Calculated properties

LDA (VWN) predicts that tetragonal Co2NiCu (I4/mmm, #139) has a density of states N(E) averaged over approximately EF ± 0.2 eV of 1.185 states/eV per atom, a ⟨vF⟩ of 2.625 10⁵ m/s, a spin polarization near the Fermi level of -70.81 % and a maximum local spin moment of 1.609 μ_B. PBEsol gives α-lithium iron phosphate (+1% [100] uniaxial strain) (remark: not the ground state) a unit-cell edge length a of 10.33 Å, a b-axis lattice constant of 5.949 Å, a cell parameter along the c axis of 4.668 Å, a density ρ of 3.652 g cm⁻³, an average nearest-neighbor distance ⟨dNN⟩ of 1.695 Å and a minimum first-shell coordination distance d_min of P of 1.532 Å. Experiment gives LiFePO4 (Pnma) a = 10.324, b = 6.006, c = 4.69 Å (293 K, diffraction, on the paper's own axes). Experiment gives unstrained LiFePO4 (olivine, Pnma) a density of 3.6 g/cm³ (theoretical (X-ray) density). PBEsol predicts that orthorhombic PdPtGeSi (Pmn2_1, #31) has a density of states N(E) averaged over approximately EF ± 0.2 eV of 0.266 states/eV per atom. PBEsol+D3 predicts that tetragonal Ga3As2P (I-4m2, #119) has an average volume per atom of 21.8 Å³/atom. PBE+D3(BJ) gives VPtSe4 (C2/m) (-2.4% biaxial strain in the (100) plane) a longest V–X distance (X = first-shell neighbor) of 2.498 Å and a strain component in the direction normal to (100) of 2.937 %. PBEsol gives rhombohedral Al5As4Sb (R3m, #160) (+1.6% strain along [0001], no Poisson relaxation) a hole effective mass (harmonic mean over directions) of 0.258 m_0, a strain energy Es of 2.440 meV per atom and an axial stress under uniaxial loading (tensile positive) of 2.063 GPa. GW (G₀W₀@PBE) predicts that orthorhombic BAl2N3 (Immm, #71) has a theoretical direct band gap of 4.468 eV. MACE-MPA-0 (machine-learned potential) gives CoPtCu6 (P-6m2) (-1.5% biaxial strain in the (0001) plane) an average volume per atom of 12.2 Å³/atom. PET-OMat-S+D3(BJ) (machine-learned potential) gives tetragonal AlAsS2Se2 (P-4, #81) (-1% [110] uniaxial strain) an average volume per atom of 26.0 Å³/atom. PBE gives orthorhombic platinum silicide (Pnma, #62) a density of states N(E) averaged over approximately EF ± 0.2 eV of 0.235 states/eV per atom, a Voigt–Reuss–Hill shear modulus of 67.67 GPa and an aggregate Young's modulus Y (VRH) of 179.6 GPa. PET-MAD-S 1.6 (machine-learned potential) predicts that trigonal Al3P2As (P3m1, #156) (remark: without LO-TO splitting) has a top zone-centre optical mode of 440 1/cm. PBEsol predicts that ZrSiO4 (Cm) (remark: doubtful) has a hole effective mass (harmonic mean over directions) of 2.111 m_0. PBE gives SrCaHf2O6 (I-42m) a ΔHf of -3.38 eV per atom. r2SCAN+SOC predicts that rhombohedral Li7TaO6 (R3, #146) has an average volume per atom of 9.1 Å³/atom. PBEsol predicts that rhombohedral Zr2CN (R-3m, #166) (+0.75% equibiaxial strain in (0001)) has a density of states N(E) averaged over approximately EF ± 0.2 eV of 0.254 states/eV per atom, a ⟨vF⟩ of 8.107 10⁵ m/s, a strain energy Es of 2.156 meV per atom and a mean in-plane stress σ∥ (positive = tensile) of 3.784 GPa. PW91 gives ZnCdAsCl (P-6m2) an average volume per atom of 25.8 Å³/atom. Stillinger-Weber (force field) gives orthorhombic Cd5SeTe4 (Imm2, #44) (remark: without LO-TO splitting) a top zone-centre optical mode of 233 1/cm. r2SCAN gives orthorhombic LiCuCl2 (Pmn2_1, #31) a theoretical direct band gap of 2.065 eV. PBE+D3 predicts that KCuAgI3 (Pmm2) has a frequency of the lowest Γ-point optical mode (negative values denote imaginary frequencies) of 21.91 1/cm. AM05 predicts that Be2Zn2STe3 (Cm) (+1% biaxial strain in the (001) plane) has a theoretical VBM–CBM gap of 1.48 eV. LAK gives monoclinic Al2PAs (Cm, #8) a theoretical VBM–CBM gap of 2.17 eV. PBEsol gives rhombohedral TlGa3AlP5 (R3m, #160) a me* of 0.09 m_0. r2SCAN predicts that orthorhombic Mg2ZnHgSTe3 (Pmm2, #25) (-0.5% equibiaxial strain in (001)) has a hole effective mass (harmonic mean over directions) of 0.527 m_0, a strain energy Es of 0.226 meV per atom and a mean in-plane stress σ∥ (positive = tensile) of -0.242 GPa. PET-OMat-S (machine-learned potential) gives orthorhombic Sc3AlN4 (Cmmm, #65) a ΔHf of -1.71 eV per atom. revPBE predicts that orthorhombic titanium dioxide (TiO2) (C222_1, #20) has an average volume per atom of 24.9 Å³/atom. Measurements on TiO2 (P42/mnm) find a volume of 10.41 Å³/atom (diffraction). LDA predicts that trigonal Ge3C (P3m1, #156) has a density of states N(E) averaged over approximately EF ± 0.2 eV of 0.152 states/eV per atom. SevenNet-l3i5 (machine-learned potential) predicts that WNb2Mo3Co7 (R3m) has a compression modulus of 234 GPa. PBEsol predicts that tetragonal HfZr3O8 (P-42m, #111) ((110) plane strained biaxially by -3%, remaining dimensions unchanged) (remark: doubtful) has a hole effective mass (harmonic mean over directions) of 1.194 m_0. GLLB-SC gives SnSi9 (I-4) (on the lattice of GeSi9) a theoretical direct band gap of 1.571 eV. PBE predicts that monoclinic HfNbSi2O8 (P2, #3) (-3.6% [100] uniaxial strain) has a theoretical VBM–CBM gap of 0.00 eV. PBEsol gives LaGaO3 (Imma) (+0.75% biaxial strain in the (010) plane) a unit-cell edge length a of 5.507 Å, a b-axis lattice constant of 7.681 Å, a cell parameter along the c axis of 5.572 Å, a density ρ of 7.231 g cm⁻³, an average nearest-neighbor distance ⟨dNN⟩ of 2.059 Å and a minimum first-shell coordination distance d_min of La of 2.382 Å. In experiments on unstrained LaGaO3 (perovskite, Pnma), the density is 7.208 g/cm³ (from unit-cell volume). PBEsol predicts that T1-pentamolybdenum trisilicide (+1% equibiaxial strain in (001)) has a density of states N(E) averaged over approximately EF ± 0.4 eV of 0.628 states/eV per atom, a strain energy Es of 4.463 meV per atom and a mean in-plane stress σ∥ (positive = tensile) of 5.079 GPa.